First-principles data

With HSE06 hybrid DFT, we obtain for MoV in Pm-3m a calculated VBM–CBM gap of 0.0 eV.
Experimentally, HfO2 (P21/c) has a band gap of 5.8 eV (monoclinic). Calculations on monoclinic HfO2 in P21/c with HSE06 hybrid DFT yield a calculated VBM–CBM gap of 5.7 eV.
With HSE06 hybrid DFT, we obtain for MoNi in Pmma (+6.75% shear, axes [001] and [100]) a calculated VBM–CBM gap of 0.0 eV.
Calculations on Mg4CdS5 in R3m with GGA-PBEsol yield a calculated VBM–CBM gap of 2.2 eV.
In experiments on WTe2 (1T', 6-layer polytype), the band gap is 0.06 eV (quantum spin Hall monolayer on bilayer graphene/6H-SiC, ARPES). Calculations on 2H-WTe2 in P6_3/mmc (+0.8% biaxial strain parallel to (0001)) with rMGGAC yield a calculated VBM–CBM gap of 0.9 eV.
Calculations on NbMoAgAl5 in Pmm2 with GGA-PBEsol yield a calculated VBM–CBM gap of 0.0 eV.
Calculations on Ga2AlP2As in P-3m1 (1.5 GPa) with HSE06 hybrid DFT yield a calculated VBM–CBM gap of 0.0 eV.
Calculations on Zr4CdGa in I422 (+2% uniaxial deformation along [110]) with HSEsol+SOC yield a calculated VBM–CBM gap of 0.0 eV.
Calculations on Zr6Ge2Al in P-62m with HSE06 hybrid DFT yield a calculated VBM–CBM gap of 0.0 eV.
Calculations on MgHfN2 in I4_1/amd with DFT-LDA yield a calculated VBM–CBM gap of 0.6 eV.
Measurements on unstrained Cu3AsS4 (Pmn21) find a band gap of 1.24 eV. Calculations on Cu3AsS4 in P-43m (-1% uniaxial deformation along [110]) with GGA-PBEsol yield a calculated VBM–CBM gap of 0.0 eV.
With LDA (VWN), we obtain for CrSnO2 in P6_3/mmc a calculated VBM–CBM gap of 0.0 eV.
With HSE06 hybrid DFT, we obtain for Ta3AlC2 in P6_3/mmc a calculated VBM–CBM gap of 0.0 eV.
With HSE06 hybrid DFT, we obtain for Ba3Fe2PbSe9 in P-3m1 a calculated VBM–CBM gap of 0.0 eV.
Calculations on BaSrCuO2Se in I4/mmm with vdW-DF3-opt1 yield a calculated VBM–CBM gap of 0.0 eV.
Calculations on LiTiPtAl in F-43m (in the LiTiPtIn lattice) with DFT-LDA yield a calculated VBM–CBM gap of 0.9 eV.